GW (G0W0 from PBE) predicts that GaAl3O6 (R-3) (+2% biaxial strain in the (0001) plane) has a calculated minimum direct energy gap of 6.975 eV. Measurements on GaAl3O6 (alloy, R-3c) find a band gap of 7.88 eV (film, XPS energy-loss onset).
LDA predicts that SnZrO₃ (P4mm, tetragonal) (remark: doubtful: it includes the strain energy of another functional's geometry) has a formation energy of -2.88 eV/atom.
PBE+U gives ordered Na₀.₇₅Li₀.₂₅VO₃ (C2, monoclinic) a V/N of 14.5 Å³/atom.
PBE predicts that CuZnSn2O6 (R3) (at 8 GPa) has a lattice constant a of 5.300 Å, a unit cell dimension c of 13.86 Å, a calculated density of 6.830 g/cc, a mean distance to the closest neighbouring atom of 2.029 Å, a shortest bond length from Sn to its first coordination sphere of 2.038 Å and a distance from Sn to its farthest first-shell neighbor of 2.142 Å.